{"compound": "GeSc2Te", "space_group": "P-3m1, trigonal", "method": "MACE-MPA-0 (machine-learned potential)", "volume per atom [Å3/atom]": 23.6}
{"compound": "F6MgMnRb2", "space_group": "Fm-3m, cubic", "system": "ferromagnetic", "method": "r2SCAN meta-GGA", "lattice constant a [angstrom]": 8.275, "density [g/cm^3]": 4.269, "mean distance to the closest neighbouring atom [angstrom]": 2.202}
{"compound": "AuCu2GaLu4", "space_group": "R-3m, rhombohedral", "method": "DFT (PBEsol)", "calculated electronic band gap [eV]": 0.00}
{"compound": "CuGaP2Se6", "space_group": "P-31c, trigonal", "method": "HSE06+D3", "calculated electronic band gap [eV]": 1.29}
{"compound": "Fe5Co2", "space_group": "C2/m", "system": "+3% uniaxial strain along [010]", "method": "DFT (PBEsol)", "electronic density of states near the Fermi level (within about 0.2 eV) [states/eV per atom]": 0.685, "spin polarization near the Fermi level [%]": -19.68, "highest spin moment of any atom [Bohr magnetons]": 2.550, "E_strained − E_unstrained [meV atom⁻¹]": 5.565, "uniaxial tensile stress (negative in compression) [GPa]": 5.273}
{"compound": "AlB2As3", "space_group": "P63mc", "method": "r2SCAN+D4", "calculated electronic band gap [eV]": 0.39}
{"compound": "FeO6Sb2Sr", "space_group": "R3, rhombohedral", "method": "DFT (PBEsol)", "polycrystalline shear modulus in the Voigt-Reuss-Hill approximation [GPa]": 23.26, "Young's modulus E in the Hill approximation [GPa]": 61.95, "C11 [GPa]": 136.0, "C12 [GPa]": 96.95, "C13 [GPa]": 41.52, "C33 [GPa]": 47.76}
{"compound": "Hf2PdZn", "space_group": "Fm-3m, cubic", "method": "DFT (PBEsol)", "formation energy from the elements [eV per atom]": -0.35}
{"compound": "AlLaPbS4", "space_group": "P21/m, monoclinic", "method": "r2SCAN meta-GGA", "density [g/cm^3]": 4.856, "mean distance to the closest neighbouring atom [angstrom]": 2.424, "lattice constant a [angstrom]": 6.692, "b-axis length [angstrom]": 6.645, "unit-cell edge length c [angstrom]": 8.082, "lattice angle β of the conventional cell [deg]": 107.4}
{"compound": "HgLiNaTe2", "space_group": "I-4m2, tetragonal", "method": "AM05", "frequency of the lowest Γ-point optical mode (negative values denote imaginary frequencies) [cm⁻¹]": 49.47}
{"compound": "Mo2S7Ta2Te", "space_group": "P3m1, trigonal", "method": "vdW-DF3-opt1", "volume per atom [Å3/atom]": 19.3}
{"compound": "MnZnS2", "space_group": "P3m1", "system": "spins alternating (10-10) planes", "method": "r2SCAN meta-GGA", "volume per atom [Å3/atom]": 20.5}
{"compound": "AgCuLi5", "space_group": "Imm2, orthorhombic", "method": "r2SCAN meta-GGA", "frequency of the lowest Γ-point optical mode (negative values denote imaginary frequencies) [cm⁻¹]": 28.79}
{"compound": "Pb4SSe2Te", "space_group": "Cccm, orthorhombic", "method": "DFT-LDA", "energy per atom referenced to the I-4m2 atomic arrangement [meV atom⁻¹]": -10.63}
{"compound": "zinc-blende CdS", "method": "HSE06 hybrid DFT", "calculated minimum direct band gap [eV]": 2.095, "mh* (harmonic average over directions) [m₀]": 0.369, "measured": "band gap = 2.4 eV (zincblende, 300 K, direct); CdS (wurtzite, zincblende): hole mass = 0.8 m_e (300 K)"}
{"compound": "MoS4Se4V3", "space_group": "P3m1, trigonal", "method": "rev-vdW-DF2", "net magnetic moment μ [μB/atom]": 0.02}
{"compound": "FePd9Ti2", "space_group": "P4/mmm, tetragonal", "method": "r2SCAN meta-GGA", "polycrystalline transverse sound velocity [km s⁻¹]": 2.844, "Debye temperature from elastic wave velocities [K]": 386.8}
{"compound": "CdSn4Te5", "space_group": "I4/mmm, tetragonal", "method": "r2SCAN meta-GGA", "electronic density of states near the Fermi level (within about 0.2 eV) [states/eV per atom]": 0.099}
{"compound": "Ba2H3In3Sn3Sr", "space_group": "R3, rhombohedral", "method": "MS1", "volume per atom [Å3/atom]": 26.2}
{"compound": "FeRu3", "space_group": "I4/mmm, tetragonal", "method": "r2SCAN meta-GGA", "remark": "not the ground state", "net magnetic moment μ [μB/atom]": 0.54}
{"compound": "B2GaP2Sb", "space_group": "P3m1, trigonal", "method": "r2SCAN meta-GGA", "lattice constant a [angstrom]": 3.599, "unit-cell edge length c [angstrom]": 8.906, "density [g/cm^3]": 4.572, "mean distance to the closest neighbouring atom [angstrom]": 2.122}
{"compound": "Al2PoTe2", "space_group": "Imm2, orthorhombic", "method": "r2SCAN meta-GGA", "formation energy from the elements [eV per atom]": -0.46}
{"compound": "Ag3CuS8Si2Zn2", "space_group": "P1, triclinic", "method": "B1WC", "calculated minimum direct band gap [eV]": 2.427}
{"compound": "Au2Mo", "space_group": "Immm, orthorhombic", "method": "r2SCAN+D3(BJ)", "electronic density of states near the Fermi level (within about 0.2 eV) [states/eV per atom]": 1.142, "mean carrier speed at the Fermi energy [10⁵ m/s]": 2.927}
{"compound": "KO6PbTa2", "space_group": "Fm-3m, cubic", "method": "DFT (PBEsol)", "formation energy from the elements [eV per atom]": -2.48}
{"compound": "AsCMo2", "space_group": "Pmm2, orthorhombic", "method": "MACE-MPA-0 (machine-learned potential)", "remark": "doubtful: it relaxed to a cell whose proportions differ from the given one's by over 8%", "volume per atom [Å3/atom]": 13.3}
{"compound": "In3ScZr2", "space_group": "Cmmm, orthorhombic", "method": "r2SCAN meta-GGA", "electronic density of states near the Fermi level (within about 0.2 eV) [states/eV per atom]": 0.733}
{"compound": "orthorhombic LaO4Ta", "system": "shear strain of +0.75% between the [001] and [100] directions", "method": "r2SCAN meta-GGA", "remark": "doubtful", "mh* (harmonic average over directions) [m₀]": 2.561}
{"compound": "C10H8N6", "space_group": "P21/c, monoclinic", "method": "r2SCAN+D3(BJ)", "volume per atom [Å3/atom]": 9.7, "measured": "volume = 10.30 Å³/atom (288 K, diffraction)"}
{"compound": "Ag2CdSSnTe3", "space_group": "Cc, monoclinic", "method": "HSE06 hybrid DFT", "formation energy from the elements [eV per atom]": -0.34}
{"compound": "Mg2N4PV", "space_group": "Fmm2, orthorhombic", "method": "vdW-DF-C09", "net magnetic moment μ [μB/atom]": 0.00}
{"compound": "CH3Cl3Sn", "space_group": "Pnma", "method": "r2SCAN+D3(BJ)", "lattice constant a [angstrom]": 6.341, "b-axis length [angstrom]": 9.591, "unit-cell edge length c [angstrom]": 10.26, "density [g/cm^3]": 2.556, "mean distance to the closest neighbouring atom [angstrom]": 1.685, "smallest first-neighbour distance of carbon [angstrom]": 1.085, "measured": "a = 6.411, b = 9.564, c = 10.637 Å (293 K, diffraction, on the paper's own axes)"}